Computed values

compound	symmetry	case	functional	remark	result	measured
Ge7Sn	P3m1	-	PET-MAD-S 1.6 (machine-learned potential)	-	mean atomic volume 25 Å³/atom	-
HfS3	P21/m	+1.5% biaxial strain in the (001) plane	PBE+D3(BJ)	doubtful	ε∞ (isotropic average) 7.507; direction-averaged n(0) 2.740	-
anti-CdI2-type Ti2O	P-3m1	-	PET-OMAD-S (machine-learned potential)	without LO-TO splitting	top zone-centre optical mode 514 cm-1	-
AgSbO2	C2/m	-	AM05	-	CBM effective mass 0.61 m0	-
SiN2O7	P63/m, No. 176	-	MACE-MPA-0 (machine-learned potential)	-	formation energy -0.4 eV atom⁻¹	-
Ca2MgPbGe2	I-4	-	MACE-MPA-0 (machine-learned potential)	-	mean atomic volume 28 Å³/atom	-
CdAg2SiSe4	Ama2, No. 40	-	PBEsol	-	energy difference ΔE with respect to the I-4 ordered configuration 7.145 meV per atom	-
Y2Sc5N7	R-3m, No. 166	-	PET-OMat-S (machine-learned potential)	-	bulk modulus 180 GPa	-
GaInNAs	P3m1, No. 156	uniaxially strained by +2.4% along [11-20]	PW91	-	D(E) averaged from about 0.2 eV below to about 0.2 eV above EF 0.118 states/eV per atom	-
InGaO3	R32, No. 155	-	PBEsol	doubtful	hole effective mass mh* harmonically averaged over directions 2.447 m0	-
wurtzite InAs	P63mc, No. 186	(0001) plane strained biaxially by +2%	SevenNet-0 (machine-learned potential)	without LO-TO splitting	top zone-centre optical mode 185 cm-1	InAs (P63mc): highest zone-centre phonon = 217.2 cm⁻¹ (nanostructure, 78 K, Raman scattering)
Hg5ZnP2BiAs	Amm2, No. 38	-	PET-MAD-S 1.6 (machine-learned potential)	without LO-TO splitting	top zone-centre optical mode 393 cm-1	-
ReNbS2Se2	R3m, No. 160	(0001) plane strained biaxially by +3%	LDA	doubtful: the average over energy may be far from the value at the Fermi level itself, and can even change the other way	D(E) averaged from about 0.2 eV below to about 0.2 eV above EF 0.655 states/eV per atom	-
SnZr2Pb3O9	Pm, No. 6	-	MACE-MPA-0 (machine-learned potential)	without LO-TO splitting	top zone-centre optical mode 687 cm-1	-
GeSiO4	P-421m, No. 113	-	rigid-ion Morse (force field)	-	second-order elastic constant C44 151.3 GPa	-
Li3AsO4	Pmn21, No. 31	-	r2SCAN	doubtful: it includes the strain energy of another functional's geometry	formation energy -2.1 eV atom⁻¹	formation enthalpy = -1623.4 kJ/mol (orthorhombic, 298 K)